Q: What does DFT-LDA give for RuFe<sub>2</sub>Ni (P4/mmm, no. 123) (pressure: 15 GPa)?
A: The density of states within about 0.2 eV of the Fermi level is 1.236 states/eV per atom, the spin polarisation near the Fermi level is 2.17 % and the largest spin moment on one atom is 1.955 μB.

Task: estimate the PET-MAD-S 1.6 (machine-learned potential) result for Rb<sub>2</sub>PbSnI<sub>6</sub> (P4/mmm, no. 123).
Answer: volume 49.2 Å³ per atom

Q: What does GGA-PBEsol give for LuMnHg2 (P4/mmm) (-2% biaxial strain in the (100) plane)?
A: The calculated band gap is 0.00 eV.

Task: estimate the MS2 result for GeTeO4 (Cmmm) (at 5 GPa).
Answer: calculated smallest direct gap 1.650 eV

Task: estimate the PBE+D3(BJ) result for Sb<sub>4</sub>SeTe<sub>5</sub> (R-3m, no. 166).
Answer: bulk modulus 40 GPa

Task: estimate the r²SCAN result for ThGa<sub>2</sub> (P6/mmm, no. 191).
Answer: volume 22.2 Å³ per atom
Experimentally, it has a volume of 22.17 Å³/atom (diffraction).

Task: estimate the bond-order (force field) result for CdZnTe2 (R3m) (-1% biaxial strain in the (0001) plane).
Answer: energy relative to the unstrained cell 1.075 meV/atom and mean in-plane stress, positive in tension -0.649 GPa

Task: estimate the GFN1-xTB (tight binding) result for Al4P3N (P-43m).
Answer: volume 19.2 Å³ per atom

Q: What does DFT-LDA give for Al3Sb2Bi (I-4m2)?
A: The volume is 29.2 Å³ per atom.

Task: estimate the MACE-MPA-0 (machine-learned potential) result for Mn<sub>2</sub>AlC<sub>2</sub> (Cmmm, no. 65) (remark: doubtful: it relaxed to a cell whose proportions differ from the given one's by over 8%).
Answer: formation energy 0.24 eV per atom

Task: estimate the SCAN result for BaMgAsCl (P4/nmm) (remark: doubtful: it includes the strain energy of another functional's geometry).
Answer: formation energy -1.47 eV per atom

Q: What does MS2 give for Mn<sub>2</sub>SiO<sub>4</sub> (Fd-3m, no. 227) (remark: not the ground state)?
A: The largest spin moment on one atom is 4.517 μB.
As measured, Mn2SiO4 (tephroite, Pnma) has an ordered moment of 4.33 μB (single crystal, for Mn, 20 K, M2 site, antiferromagnetic component, in applied magnetic field, polarized neutron diffraction).

Q: What does GGA-PBEsol give for γ-Ge<sub>3</sub>N<sub>4</sub> (Fd-3m, no. 227) (remark: without LO-TO splitting)?
A: The highest zone-center phonon is 826 cm⁻¹.
In the lab, it shows a highest zone-centre phonon of 854 cm⁻¹ (polycrystal, Raman).

Q: What does GGA-PBEsol give for ZrNb<sub>3</sub>Si<sub>2</sub>Ge<sub>2</sub> (Pmm2, no. 25) (under biaxial strain of +1.6% in the (001) plane, other dimensions fixed) (remark: doubtful)?
A: The energy relative to the unstrained cell is 11.05 meV/atom.

Task: estimate the DFT-LDA result for rock-salt ZnO.
Answer: calculated smallest direct gap 2.884 eV
As measured, ZnO (P63mc) has a band gap of 3.2 eV (bulk).

Task: estimate the GGA-PBEsol result for Si<sub>6</sub>GeSn<sub>5</sub> (Cm, no. 8) ([010], [001] shear strain component = +6.75%).
Answer: energy relative to the unstrained cell 8.648 meV/atom and shear stress 1.486 GPa

Task: estimate the GGA-PBEsol result for La<sub>2</sub>MoN<sub>2</sub>O<sub>2</sub> (P-6m2, no. 187) (pressure: 3 GPa) (remark: doubtful).
Answer: spin polarisation near the Fermi level -15.73 %

Task: estimate the PBE+D3(BJ) result for rutile SnO2 (P42/mnm) (-1% biaxial strain in the (001) plane).
Answer: volume 12.4 Å³ per atom
Measurements on unstrained SnO2 (P42/mnm) find a volume of 11.92 Å³/atom (diffraction).

Q: What does GGA-PBEsol give for cubic Si<sub>3</sub>N<sub>4</sub> (under biaxial strain of -2.4% in the (001) plane)?
A: The density is 4.136 g/cm³, the mean distance to the nearest neighbour is 1.783 Å, the shortest distance from N to its first shell of neighbours is 1.757 Å, the longest distance from N to its first shell of neighbours is 1.897 Å and the strain normal to the (001) plane is 1.755 %.
When unstrained Si3N4 (γ, spinel, Fd-3m) is measured, the density is 4.03 g/cm³.

Task: estimate the GGA-PBE result for Cr<sub>3</sub>NbN<sub>4</sub> (P4/mmm, no. 123) (in the unit cell of Ti<sub>3</sub>NbN<sub>4</sub>).
Answer: spin polarisation near the Fermi level 20.41 %

Task: estimate the HSE result for Sr2HfGeO6 (Fm-3m).
Answer: calculated band gap 6.41 eV

Task: estimate the rVV10 result for rhombohedral CrCl3 (R-3) (-0.75% uniaxial strain along [11-20]).
Answer: largest spin moment on one atom 2.634 μB, energy relative to the unstrained cell 0.247 meV/atom and uniaxial stress, positive in tension -0.474 GPa
As measured, unstrained CrCl3 (R-3) has an ordered moment of 2.86 μB (single crystal, for Cr, 5.5 K, single-crystal neutron diffraction).

Task: estimate the r2SCAN+rVV10 result for TaReS<sub>3</sub>Te (P3m1, no. 156).
Answer: volume 19.9 Å³ per atom

Q: What does SevenNet-0+D3(BJ) (machine-learned potential) give for SrAl<sub>2</sub>HfO<sub>6</sub> (Imm2, no. 44) (under uniaxial strain of -3% in the [100] direction)?
A: The energy relative to the unstrained cell is 7.653 meV/atom and the uniaxial stress, positive in tension is -8.066 GPa.

Task: estimate the GGA-PBE result for HoBi (Fm-3m).
Answer: magnetic moment 1.87 μB per atom

Q: What does GGA-PBE give for Cs2CuF6 (Fm-3m) (-2% uniaxial strain along [111])?
A: The magnetic moment is 0.11 μB per atom.

Q: What does GGA-PBE give for HfSnO<sub>4</sub> (P2/c, no. 13) (under biaxial strain of -3.6% in the (010) plane)?
A: The electron effective mass is 0.46 electron masses.

Task: estimate the HSE06@PBE result for Ge2ZrSnO6 (R3m) (at 3 GPa).
Answer: calculated smallest direct gap 4.180 eV

Q: What does PET-OMat-S (machine-learned potential) give for GaBN<sub>2</sub> (P3m1, no. 156)?
A: The bulk modulus is 228 GPa.

Q: What does GGA-PBEsol give for LiAs (P4/mmm, no. 123)?
A: The volume is 15.7 Å³ per atom.
Experiment gives LiAs (P21/c) a volume of 18.01 Å³/atom (diffraction).

Task: estimate the PBE+U result for Mn3NiMgO8 (R-3m, No. 166).
Answer: magnetic moment 0.00 μB per atom

Q: What does MACE-MPA-0 (machine-learned potential) give for WNb<sub>2</sub>CN<sub>2</sub> (Immm, no. 71) (remark: without LO-TO splitting)?
A: The highest zone-center phonon is 582 cm⁻¹.